{"formula": "SSc6SiTe4", "sg": "No. 12", "xc": "DFT-PBEsol", "average volume per atom [Å^3/atom]": 22.5}
{"formula": "RhSnTe", "sg": "No. 14", "case": "P = 1.5 GPa", "xc": "DFT (r2SCAN)", "average volume per atom [Å^3/atom]": 22.3}
{"formula": "CuMoRuW", "sg": "No. 25", "xc": "SevenNet-l3i5 (machine-learned potential)", "average volume per atom [Å^3/atom]": 14.5}
{"formula": "Bi2O10Te3", "sg": "No. 15", "xc": "DFT (r2SCAN)", "average volume per atom [Å^3/atom]": 16.3}
{"formula": "B6Co2HfTi", "sg": "No. 12", "case": "P = 5 GPa", "xc": "DFT (r2SCAN)", "average volume per atom [Å^3/atom]": 8.5}
{"formula": "Nb2PdSe6", "sg": "No. 12", "case": "under biaxial strain of -0.5% in the (100) plane", "xc": "r2SCAN+D3(BJ)", "average volume per atom [Å^3/atom]": 21.9}
{"formula": "BGa2InSb4", "sg": "No. 160", "xc": "DFT (r2SCAN)", "average volume per atom [Å^3/atom]": 27.7}
{"formula": "Nb2Re2S7Te", "sg": "Pm", "xc": "rVV10", "average volume per atom [Å^3/atom]": 19.9}
{"formula": "AlB5N6", "sg": "No. 156", "case": "under biaxial strain of -1.2% in the (10-10) plane", "xc": "PET-MAD-S 1.6 (machine-learned potential)", "average volume per atom [Å^3/atom]": 6.5}
{"formula": "KN2V", "sg": "No. 227", "xc": "PET-OMat-S+D3(BJ) (machine-learned potential)", "average volume per atom [Å^3/atom]": 17.5}
{"formula": "AsGeLa4Te2", "sg": "No. 10", "case": "under biaxial strain of +0.5% in the (010) plane", "xc": "hybrid DFT (HSE06)", "average volume per atom [Å^3/atom]": 32.2}
{"formula": "Co4Ga5Mn", "sg": "No. 123", "xc": "DFT-PBEsol", "average volume per atom [Å^3/atom]": 11.7}
{"formula": "Au5BiIn4", "sg": "No. 156", "xc": "PET-OMAD-S (machine-learned potential)", "average volume per atom [Å^3/atom]": 22.6}
{"formula": "S5SeV3", "sg": "No. 156", "xc": "rev-vdW-DF2", "average volume per atom [Å^3/atom]": 17.3}
{"formula": "RhSn2", "sg": "Pnma", "xc": "MACE-MPA-0 (machine-learned potential)", "average volume per atom [Å^3/atom]": 20.5, "expt.": "RhSn2 (I4/mcm): volume = 19.37 Å³/atom (diffraction)"}
{"formula": "CsCl-type InLa", "xc": "DFT (r2SCAN)", "average volume per atom [Å^3/atom]": 31.0}
{"formula": "Cu4PdSr", "sg": "No. 187", "xc": "DFT-PBEsol", "average volume per atom [Å^3/atom]": 15.9}
{"formula": "AuNa3S2", "sg": "No. 155", "xc": "hybrid DFT (HSE06)", "average volume per atom [Å^3/atom]": 29.9, "expt.": "AuNa3S2 (R-3c): volume = 23.31 Å³/atom (diffraction)"}
{"formula": "CaI4K2", "sg": "No. 139", "xc": "PET-MAD-S 1.6+D3(BJ) (machine-learned potential)", "average volume per atom [Å^3/atom]": 45.9}
{"formula": "Pd2S2SeTe", "sg": "No. 4", "xc": "DFT-PBEsol", "average volume per atom [Å^3/atom]": 21.7}
{"formula": "BaHfNa2Se4", "sg": "No. 121", "xc": "hybrid DFT (HSE06)", "average volume per atom [Å^3/atom]": 30.3}
{"formula": "MgPb2S4Sn", "sg": "No. 166", "xc": "DFT-PBEsol", "average volume per atom [Å^3/atom]": 23.2}
{"formula": "Ca3Ga4Si2", "sg": "No. 12", "xc": "PET-MAD-S 1.6 (machine-learned potential)", "average volume per atom [Å^3/atom]": 21.8}
{"formula": "B4C2Ce2CoIr3", "sg": "No. 21", "xc": "DFT-PBEsol", "average volume per atom [Å^3/atom]": 12.1}
{"formula": "Mn7N2Pd", "sg": "No. 123", "xc": "DFT-PBEsol", "remark": "not the ground state; doubtful", "average volume per atom [Å^3/atom]": 10.6}
{"formula": "Ba2Mg2Sb3", "sg": "No. 12", "case": "uniaxial [001] strain of +1%", "xc": "PET-OMat-S (machine-learned potential)", "average volume per atom [Å^3/atom]": 35.3}
{"formula": "chalcopyrite MgP2Si", "xc": "hybrid DFT (HSE06)", "average volume per atom [Å^3/atom]": 20.8, "expt.": "volume = 20.65 Å³/atom (diffraction)"}
{"formula": "Hg2SSe3Zn2", "sg": "No. 6", "xc": "SevenNet-0 (machine-learned potential)", "average volume per atom [Å^3/atom]": 26.2}
{"formula": "InSb", "sg": "No. 187", "xc": "DFT (r2SCAN)", "average volume per atom [Å^3/atom]": 27.0, "expt.": "InSb (F-43m): volume = 33.98 Å³/atom (diffraction)"}
{"formula": "BaIrK2O5", "sg": "No. 71", "case": "under biaxial strain of -0.5% in the (001) plane", "xc": "MACE-MPA-0 (machine-learned potential)", "average volume per atom [Å^3/atom]": 16.6}
{"formula": "BaCuLa2", "sg": "No. 166", "xc": "vdW-DF-cx", "average volume per atom [Å^3/atom]": 34.0}
{"formula": "WRu5Al4", "sg": "P4/mmm", "xc": "PET-OMAD-S (machine-learned potential)", "average volume per atom [Å^3/atom]": 13.5}